Calculated properties

Task: estimate the PW91 result for hexagonal SiGe in P6_3mc.
Answer: calculated energy band gap 0.29 eV
Experiment gives Si0.5Ge0.5 (alloy, amorphous) an optical gap of 1.43 eV (film, hydrogenated a-Si,Ge:H, about 50 at.% Ge, magnetron sputtered, Tauc plot).

Q: What does DFT-LDA give for Fe4Co3Pd in Im-3m?
A: The total magnetic moment per atom is 2.06 μ_B/atom.

Task: estimate the PBE+D3(BJ) result for hexagonal MoReTe4 in P-6m2.
Answer: total magnetic moment per atom 0.09 μ_B/atom

Q: What does DFT (PBE) give for orthorhombic perovskite BaTiO3 (at 6 gigapascals)?
A: The calculated direct band gap is 2.434 eV.
Experimentally, BaTiO3 (tetragonal, P4mm) at ambient pressure has a smallest direct gap of 3.13 eV (single crystal, 298 K, from k^2 extrapolation, optical absorption edge).

Task: estimate the DFT (PBEsol) result for rhombohedral YAlO3 in R32.
Answer: a 5.335 Å, cell length c 13.77 Å, ρ 4.812 g/cc, mean NN distance 2.007 Å and shortest Al–X distance (X any atom) 1.966 Å
When YAlO3 (orthorhombic perovskite, Pnma) is measured, the density is 5.35 g/cm³.

Q: What does HSE06@PBE give for trigonal MgZnO2 in P3m1 (ε_biax = +0.8% in the (0001) plane)?
A: The calculated energy band gap is 3.45 eV.
When Mg0.5Zn0.5O (alloy) is measured, the band gap is 4.5 eV (film, metastable solid solution).

Task: estimate the MACE-MPA-0+D3(BJ) (machine-learned potential) result for orthorhombic SrHgPBr in Pmm2 (uniaxial ε_[010] = +2%, ε_⊥ = 0).
Answer: elastic strain energy 3.229 meV atom⁻¹ and uniaxial stress (tension positive) 1.664 GPa

Q: What does B3PW91 give for B2 TlCl?
A: The calculated energy band gap is 2.98 eV.
In experiments on it, the band gap is 3.25 eV (CsCl structure, 4.2 K, indirect, X6+ to R6-).

Q: What does MACE-MPA-0 (machine-learned potential) give for 3C-SiC in F-43m (uniaxial ε_[001] = +2.4%, ε_⊥ = 0) (remark: without LO-TO splitting)?
A: The top zone-centre optical mode is 725 cm-1.
In experiments on unstrained SiC (3C (zinc blende), F-43m), the highest zone-centre phonon is 797.5 cm⁻¹ (292 K, FTIR reflectance).

Q: What does HSE06@PBE give for rhombohedral PbSnAs2 in R3m (remark: doubtful: the step to a band edge, which was taken from another method's bands, may not hold here)?
A: The calculated direct band gap is 0.805 eV.

Task: estimate the revPBE result for monoclinic Pt2Ni2GeSi3 in Pm (ε_biax = -0.8% in the (001) plane).
Answer: density of states within about 0.2 eV of the Fermi energy 0.352 states/eV per atom

Task: estimate the DFT-LDA result for cubic Cs2TeBrF6 in Fm-3m (at the lattice parameters of Cs2SeBrF6).
Answer: density of states within about 0.2 eV of the Fermi energy 0.363 states/eV per atom

Task: estimate the HSE06 hybrid DFT result for cubic perovskite SrTiO3 (at the lattice parameters of BaTiO3).
Answer: calculated direct band gap 3.476 eV
Experiment gives unstrained SrTiO3 (perovskite, Pm-3m) a smallest direct gap of 3.75 eV (ellipsometry).

Q: What does MACE-MPA-0 (machine-learned potential) give for orthorhombic ZrHfSiO6 in P222_1 (ordered P2221 structure with 100% unlike-atom pairs)?
A: The cell volume per atom is 21.2 Å3/atom.

Task: estimate the WC result for diamond cubic Si.
Answer: cell volume per atom 20.4 Å3/atom
In the lab, it shows a volume of 20.02 Å³/atom (diffraction).

Task: estimate the GFN1-xTB (tight binding) result for orthorhombic In4PAs3 in Pmm2.
Answer: cell volume per atom 27.7 Å3/atom

Task: estimate the DFT (PBE) result for rhombohedral LaCuSbCl in R3m.
Answer: calculated energy band gap 1.45 eV

Q: What does r2SCAN meta-GGA give for monoclinic Ga4Al2PAs5 in Cm (remark: doubtful: it includes the strain energy of another functional's geometry)?
A: The formation enthalpy is -0.52 eV/atom.

Task: estimate the WC result for CuGaOSe in R3m.
Answer: cell volume per atom 16.4 Å3/atom

Task: estimate the SevenNet-l3i5 (machine-learned potential) result for orthorhombic Ba3Zr2SnO9 in Cmmm.
Answer: lowest optical-branch frequency at the BZ center (negative for an imaginary mode) 75.64 cm-1

Task: estimate the PET-OMat-S (machine-learned potential) result for MnFeCo2Ni4 in Pmm2.
Answer: K_0 158 GPa

Task: estimate the DFT (PBEsol) result for HfTa in Cm.
Answer: ρ 15.29 g/cc, mean NN distance 2.837 Å, a 10.71 Å, b-axis length 3.356 Å, cell length c 6.895 Å and lattice parameter β (conventional cell) 109.0 °

Task: estimate the DFT (PBE) result for trigonal SnZnO2 in P3m1.
Answer: formation enthalpy -1.13 eV/atom

Q: What does MACE-MPA-0 (machine-learned potential) give for rhombohedral InGa2AlS6 in R3?
A: The G_VRH is 22.40 GPa, the Young's modulus (Voigt–Reuss–Hill average) is 61.61 GPa, the elastic modulus C11 is 131.5 GPa, the elastic modulus C12 is 77.53 GPa, the elastic modulus C13 is 47.41 GPa and the elastic modulus C33 is 135.7 GPa.